Formula, Space group, Case, Method, Remark, Highest zone-center phonon [cm-1], observed
In2Ca2O5, "C2/c, #15", -, DFT (r2SCAN), without LO-TO splitting, 763, -
NaAuS2, I41/amd, -, PET-MAD-S 1.6 (machine-learned potential), without LO-TO splitting, 324, -
1T-hafnium diselenide, -, biaxially strained by -1.5% in the (0001) plane, rev-vdW-DF2, without LO-TO splitting, 222, -
Nb3Sr2BaO9, "P4/mmm, #123", -, SevenNet-0 (machine-learned potential), without LO-TO splitting, 597, -
BaSrTi2O6, Cm, -, DFT (PBEsol), without LO-TO splitting, 735, -
CdAu3, "Pm-3m, #221", -, PET-OMAD-S (machine-learned potential), without LO-TO splitting, 146, -
silica (SiO2), "P6222, #180", "ε_[0001] = -0.5%, uniaxial", DFT (PBE), without LO-TO splitting, 1164, unstrained SiO2 (P42/mnm): highest zone-centre phonon 966.2 cm⁻¹ (Raman)
Pt3PdSi4, "Amm2, #38", -, MACE-MPA-0 (machine-learned potential), without LO-TO splitting, 366, -